First-principles data

Compound, Symmetry, System, experiment, Functional, Remark, Result
Cs6OCl4, "R-3c, No. 167", +2% biaxial strain in the (0001) plane, "unstrained Cs6OCl4 (R-3c): a = 13.247, c = 16.58 Å (diffraction)", DFT-PBE, -, cell length a 13.83 Å; length of lattice vector c 16.74 Å; ρ 3.433 g/cm^3; mean NN distance 3.134 Å; smallest first-neighbour distance of cesium 2.884 Å; distance from Cs to its farthest first-shell neighbor 2.884 Å
BaZrTe3, "P63/mmc, No. 194", -, -, DFT-PBE, -, electronic density of states near the Fermi level (within about 0.2 eV) 0.392 states/eV per atom
NbV3O8, "Cmmm, No. 65", +2.25% shear strain between [001] and [100], -, PET-OMat-S (machine-learned potential), -, E_strain 1.632 meV/atom; shear stress 2.147 GPa
Sc2LuAlO6, P-6m2, +1.5% uniaxial strain along [0001], -, DFT-PBEsol, -, strain averaged over the two transverse directions -0.361 %
Ga5InP4As2, "Cm, No. 8", -, -, GFN1-xTB (tight binding), -, θD from the mean sound velocity 327.6 K
AgAu2In, "F-43m, No. 216", -, -, DFT-r2SCAN, -, lowest q = 0 optical phonon frequency ν_opt (minus sign if imaginary) 85.74 cm⁻¹
Ni4GeSi3, R3, +1.2% biaxial strain in the (0001) plane, -, PET-OMat-S (machine-learned potential), -, E_strain 1.843 meV/atom; average in-plane stress (tensile positive) 2.080 GPa
4H-silicon carbide, -, at 5 GPa, "SiC (27-layer polytype, R3m) at ambient pressure: volume = 10.34 Å³/atom (diffraction)", PBE+D3(BJ), -, average volume per atom 10.1 Å³/atom
Ti2Si3C5, "R3m, No. 160", +0.8% uniaxial strain along [1-100], -, DFT-PBEsol, doubtful, hole effective mass mh* harmonically averaged over directions 1.415 m₀
Sr2HfTiO6, "Pmm2, No. 25", -, -, SevenNet-l3i5 (machine-learned potential), -, E_f -3.25 eV/atom
ZrNbB4, "P6/mmm, No. 191", -, -, LAK, -, average volume per atom 10.0 Å³/atom
aluminum niobate, "I41/a, No. 88", -, -, DFT-PBEsol, -, hole effective mass mh* harmonically averaged over directions 1.020 m₀
CaTiO2F2, R3m, -, -, revPBE, -, calculated direct band gap 2.521 eV
Mn6ZnGeC2, "P4/mmm, No. 123", +0.5% uniaxial strain along [001], -, SevenNet-l3i5 (machine-learned potential), -, average volume per atom 11.3 Å³/atom
α-PbO2-type tin dioxide, -, -, "a = 4.714, b = 5.727, c = 5.214 Å (powder, X-ray diffraction, on the paper's own axes); SnO2 (phase not stated): density = 6.95 g/cm³ (tetragonal)", DFT-r2SCAN, -, ρ 6.996 g/cm^3; mean NN distance 2.038 Å; cell length a 4.739 Å; lattice constant b 5.753 Å; length of lattice vector c 5.248 Å; mean bond length between the Sn site and its 6 nearest neighbours 2.072 Å
MoTa2NbC4, "Pmm2, No. 25", at 5 GPa, -, DFT-r2SCAN, -, average volume per atom 11.1 Å³/atom
h-boron nitride, "P63/mmc, No. 194", -2.4% uniaxial strain along [0001], -, rev-vdW-DF2, -, lowest q = 0 optical phonon frequency ν_opt (minus sign if imaginary) 41.26 cm⁻¹
CdI2-type hafnium disulfide, -, -, -, PBE+D3(BJ), -, lowest q = 0 optical phonon frequency ν_opt (minus sign if imaginary) 151.4 cm⁻¹
Mg2HfGeO6, "R3, No. 146", on the lattice of Mg2TiGeO6, -, DFT-PBE, -, calculated direct band gap 3.966 eV
TiVSi4, "F222, No. 22", +2% biaxial strain in the (100) plane, -, DFT-PBE, -, average volume per atom 14.0 Å³/atom
BiNbO4, Cmmm, -, BiNbO4 (phase not stated): band gap = 2.6 eV, HSE03, -, calculated E_gap 2.18 eV
BiVSe2Te2, "P2/m, No. 10", -, -, PBE+D3(BJ), -, mean bond length between the Bi site and its 6 nearest neighbours 2.939 Å
In3AlGa2Se6, -, sheet, -, rVV10, -, electron band mass 0.17 m₀
Co22CdB6, "Fm-3m, No. 225", -, -, DFT-PBE, -, E_f -0.10 eV/atom
Pd2SnGe, "Pmn21, No. 31", -3% uniaxial strain along [100], -, DFT-r2SCAN, doubtful, E_strain 2.850 meV/atom
Ba6Cr5O15, R32, -, -, PBE+U, -, largest local magnetic moment (spin contribution) 2.880 Bohr magnetons
HfSnO2, "P321, No. 150", -, -, DFT-PBEsol, -, electronic density of states near the Fermi level (within about 0.4 eV) 0.415 states/eV per atom
MnCoAs, "P4/nmm, No. 129", -, -, AM05, doubtful: it includes the strain energy of another functional's geometry, E_f -0.28 eV/atom
Tl3BiCl6, "Fm-3m, No. 225", -, -, rSCAN, -, electron band mass 0.69 m₀
sodium bismuth sulfide, "I41/amd, No. 141", -, "NaBiS2 (alloy, Fm-3m): band gap = 1.4 eV (nanostructure, optical absorption)", HSE06@PBE, -, calculated direct band gap 1.232 eV
YInN2, "P4/mmm, No. 123", -, -, RPBE, -, average volume per atom 14.5 Å³/atom
PtAu, "R-3m, No. 166", -1.6% biaxial strain in the (0001) plane, -, DFT-PBE, -, electronic density of states near the Fermi level (within about 0.2 eV) 0.510 states/eV per atom; average band velocity magnitude at EF 7.103 10⁵ m/s